First-principles data

ilmenite-type MnNiO3 [R-3] / PBE+rVV10L+U / calculated electronic band gap 1.94 eV [measured: MnNiO3 (rhombohedral, R-3): band gap = 2.2 eV (nanostructure, UV-visible absorption)]
In$_{2}$Te$_{5}$ [No. 87] / PBE+D3(BJ) / hole effective mass (harmonic mean over directions) 0.320 m₀
PbSi$_{4}$C$_{4}$Sn [No. 156] / PET-OMat-S (machine-learned potential) (remark: without LO-TO splitting) / highest Γ-point phonon frequency 836 cm^-1
HfZrNi$_{2}$Si$_{4}$ [No. 6] / PBEsol / mean atomic volume 13.9 Å³/atom
Ni$_{7}$Al$_{2}$Sn$_{2}$ [No. 187] / PBE / formation energy from the elements -0.27 eV atom⁻¹
cubic diamond (C), -0.5% biaxial strain in the (001) plane / GLLB-SC / calculated electronic band gap 5.26 eV [measured: unstrained C (diamond, Fd-3m): band gap = 5.47 eV (300 K)]
SnSi$_{11}$ [No. 8], at 2 GPa / MACE-MPA-0 (machine-learned potential) / mean atomic volume 22.4 Å³/atom
ordered Mg$_{0.5}$Zn$_{0.5}$F$_{2}$ [No. 65] / r2SCAN / calculated electronic band gap 5.83 eV
PdNi$_{2}$ZnSb$_{4}$ [No. 10] / PBE / minimum first-shell coordination distance d$_{min}$ of Zn 2.659 Å / maximum first-shell bond length around zinc 2.877 Å
Sc$_{3}$Ru$_{2}$ [No. 176] / PET-MAD-S 1.6 (machine-learned potential) / mean atomic volume 19.8 Å³/atom
PbGe$_{9}$ [No. 44] / GFN1-xTB (tight binding) (remark: without LO-TO splitting) / highest Γ-point phonon frequency 224 cm^-1
perovskite SrVO$_{3}$, +1% biaxial strain in the (111) plane, other dimensions held / PBEsol / mean nearest-neighbour (NN) spacing 2.075 Å / minimum first-shell coordination distance d$_{min}$ of O 1.918 Å / maximum first-shell bond length around oxygen 1.918 Å
AuCoSn$_{2}$ [No. 156] / r2SCAN / calculated electronic band gap 0.00 eV
SrAl$_{2}$TiO$_{6}$ [No. 44], -2% biaxial strain in the (010) plane / rigid-ion Morse (force field) / mean atomic volume 10.2 Å³/atom
KLiNb$_{2}$O$_{6}$ [No. 5] / PBEsol (remark: doubtful) / hole effective mass (harmonic mean over directions) 1.713 m₀
CSi$_{2}$ [No. 8] / PET-MAD-S 1.6 (machine-learned potential) / Voigt–Reuss–Hill shear modulus 98.30 GPa / Hill Young's modulus E$_{H}$ 240.5 GPa